Computed values

According to DFT-LDA, ordered Ta0.5Nb0.5Sb2 [No. 10] (periodic 1/1 multilayer) has an electronic density of states near the Fermi level (within about 0.4 eV) of 0.229 states/eV per atom. At the PBE+D3(BJ) level, In2B2N2SbAs [No. 160] (periodic 1/1 multilayer) shows an electronic density of states near the Fermi level (within about 0.4 eV) of 0.081 states/eV per atom. According to GGA-PBE, TiNiCo2Si2 [No. 26] (periodic 1/1 multilayer) has an electronic density of states near the Fermi level (within about 0.4 eV) of 0.755 states/eV per atom. According to r²SCAN, NbMoCr2Al2C2 [No. 156] (periodic 1/1 multilayer) has an electronic density of states near the Fermi level (within about 0.4 eV) of 0.591 states/eV per atom. At the SCAN level, HfZr2MoC2N2 [Cm] (1 + 1 superlattice) shows an electronic density of states near the Fermi level (within about 0.4 eV) of 0.408 states/eV per atom. According to GGA-PBEsol, BaAl4 [No. 139] has an electronic density of states near the Fermi level (within about 0.4 eV) of 0.289 states/eV per atom. According to revPBE, PdPtGeSi [No. 6] (periodic 1/1 multilayer) has an electronic density of states near the Fermi level (within about 0.4 eV) of 0.273 states/eV per atom. According to r²SCAN+D3(BJ), TaNbSeSTe2 [P3m1] (2 + 2 superlattice) (remark: doubtful: the average over energy may be far from the value at the Fermi level itself, and can even change the other way) has an electronic density of states near the Fermi level (within about 0.4 eV) of 0.695 states/eV per atom. According to SCAN, NbWGe2Si2 [Cmmm] has an electronic density of states near the Fermi level (within about 0.4 eV) of 0.271 states/eV per atom. According to r²SCAN, Ni [No. 225] has an electronic density of states near the Fermi level (within about 0.4 eV) of 1.329 states/eV per atom, a spin polarization P close to the Fermi level of -78.65 % and a maximum local spin moment of 0.789 μ_B. In the lab, Ni (Fm-3m) shows an ordered moment of 0.6 μB (fcc, for Ni, 0 K, neutron diffraction). According to r²SCAN, Co2Pd2BiSbAs2 [No. 25] (periodic 1/1 multilayer) has an electronic density of states near the Fermi level (within about 0.4 eV) of 0.641 states/eV per atom. At the r²SCAN+rVV10 level, ordered NiSe0.5S0.5 [No. 187] (periodic 3/3 multilayer) shows an electronic density of states near the Fermi level (within about 0.4 eV) of 0.714 states/eV per atom. At the WC level, CoIr [No. 187] (periodic 3/3 multilayer) shows an electronic density of states near the Fermi level (within about 0.4 eV) of 1.125 states/eV per atom, a spin polarization P close to the Fermi level of -11.63 % and a maximum local spin moment of 1.743 μ_B. At the PBEsol+SOC level, Ti4Si2PbGe [No. 47] (periodic 1/1 multilayer) (remark: doubtful: the cell's symmetry or starting geometry may have kept it from a lower structure) shows an electronic density of states near the Fermi level (within about 0.4 eV) of 0.742 states/eV per atom. According to PBE+D3(BJ), Re2Mo2S2Se5Te [P3m1] (2 + 2 superlattice) has an electronic density of states near the Fermi level (within about 0.4 eV) of 0.461 states/eV per atom. According to GGA-PBEsol, YIrAl [No. 74] has an electronic density of states near the Fermi level (within about 0.4 eV) of 0.628 states/eV per atom. At the SCAN level, AuNiPdGe [P3m1] (remark: doubtful) shows an electronic density of states near the Fermi level (within about 0.4 eV) of 0.617 states/eV per atom. At the GGA-PBE level, BaNi2P2 [No. 139] shows an electronic density of states near the Fermi level (within about 0.4 eV) of 0.724 states/eV per atom. According to GGA-PBEsol, Zr2TaTiSi4 [No. 6] (periodic 1/1 multilayer) has an electronic density of states near the Fermi level (within about 0.4 eV) of 0.402 states/eV per atom. According to r²SCAN+D3(BJ), Ti4Ag2LiCu [No. 99] (periodic 1/1 multilayer) has an electronic density of states near the Fermi level (within about 0.4 eV) of 0.510 states/eV per atom. According to LDA (VWN), HfCoNi [Imma] (1 + 1 superlattice) has an electronic density of states near the Fermi level (within about 0.4 eV) of 1.103 states/eV per atom, a spin polarization P close to the Fermi level of -2.17 % and a maximum local spin moment of 0.049 μ_B. At the DFT-LDA level, ScVSiGe [Pm] (1 + 1 superlattice) shows an electronic density of states near the Fermi level (within about 0.4 eV) of 0.614 states/eV per atom. According to GGA-PBEsol, ordered ScTa0.5Nb0.5RuFe [No. 99] (periodic 1/1 multilayer) has an electronic density of states near the Fermi level (within about 0.4 eV) of 0.468 states/eV per atom, a spin polarization P close to the Fermi level of 11.16 % and a maximum local spin moment of 0.219 μ_B. At the PW91 level, TiCo2Al [No. 123] shows an electronic density of states near the Fermi level (within about 0.4 eV) of 0.571 states/eV per atom, a spin polarization P close to the Fermi level of 34.35 % and a maximum local spin moment of 0.540 μ_B. As measured, TiCo2Al (Fm-3m) has an ordered moment of 0.35 μB (for Co). According to LAK, CdSnNP [No. 156] has an electronic density of states near the Fermi level (within about 0.4 eV) of 0.377 states/eV per atom. According to vdW-DF-cx, MnP-type NiGe has an electronic density of states near the Fermi level (within about 0.4 eV) of 0.316 states/eV per atom. According to GGA-PBE, TaNbCN [Pmm2] (1 + 1 superlattice) has an electronic density of states near the Fermi level (within about 0.4 eV) of 0.529 states/eV per atom, a shear modulus (VRH average) of 183.9 GPa, an aggregate Young's modulus Y (VRH) of 458.2 GPa and a highest Γ-point phonon frequency of the simulation cell of 600.9 cm^-1. According to rSCAN, Mn2RhCo [Fm-3m] has an electronic density of states near the Fermi level (within about 0.4 eV) of 0.778 states/eV per atom, a spin polarization P close to the Fermi level of 41.61 % and a maximum local spin moment of 3.472 μ_B. At the optB88-vdW level, SrCaN [P2/c] (2 + 2 superlattice) shows an electronic density of states near the Fermi level (within about 0.4 eV) of 0.324 states/eV per atom. At the PBE+D3(BJ) level, ordered Hf0.5Zr0.5S0.5Se0.5Te [No. 156] (periodic 2/2 multilayer) shows an electronic density of states near the Fermi level (within about 0.4 eV) of 0.244 states/eV per atom. According to GGA-PBE, PdNiSeTe [No. 156] has an electronic density of states near the Fermi level (within about 0.4 eV) of 0.620 states/eV per atom. According to GGA-PBEsol, Mg2Cu2SnSb [P-4m2] (1 + 1 superlattice) has an electronic density of states near the Fermi level (within about 0.4 eV) of 0.256 states/eV per atom.